Computed values

| Compound | Symmetry | Case | Theory | Remark | Result | experiment |
|---|---|---|---|---|---|---|
| calcium bismuth indium sulfide (Ca₂BiInS₅) | Cmc2₁ | - | HSE06 | - | lowest ω_opt(Γ) (< 0 if imaginary) 37.70 cm-1 | - |
| GaAlPAs | R3m | -1% uniaxial strain along [0001] | GFN1-xTB (tight binding) | without LO-TO splitting | highest phonon wavenumber at q = 0 (without LO–TO splitting) 395 cm-1 | - |
| lead magnesium tin telluride (Pb₂MgSnTe₄) | R3̄m | - | HSE06 | - | theoretical minimum direct band gap 0.923 eV; mh* (harmonic average over directions) 0.136 m₀ | - |
| Pt-Ag compound Pt₃Ag | P6̄m2 | - | HISS | - | mean atomic volume 15.5 Å^3/atom | Pt3Ag (Pm-3m): volume = 14.83 Å³/atom (diffraction) |
| cubic perovskite SnBaO₃ | - | - | r2SCAN | - | mean atomic volume 14.1 Å^3/atom | volume = 13.87 Å³/atom (diffraction) |
| CuBC4N4 | P-43m | - | HSE06+BSE | - | Eb (lowest direct exciton) 1.620 eV; lowest dipole-allowed exciton energy 3.372 eV; refractive index n at 589 nm with electron-hole interaction 1.925 | - |
| CaKCO₃F | P6̄m2 | - | r2SCAN | - | ΔHf -2.64 eV/atom | - |
| hafnium fluoride (HfF₄) | Fdd2 | - | PBEsol | - | lowest ω_opt(Γ) (< 0 if imaginary) 76.50 cm-1; average high-frequency dielectric constant 2.272; n_avg (long-wavelength limit, mean over directions) 1.507 | - |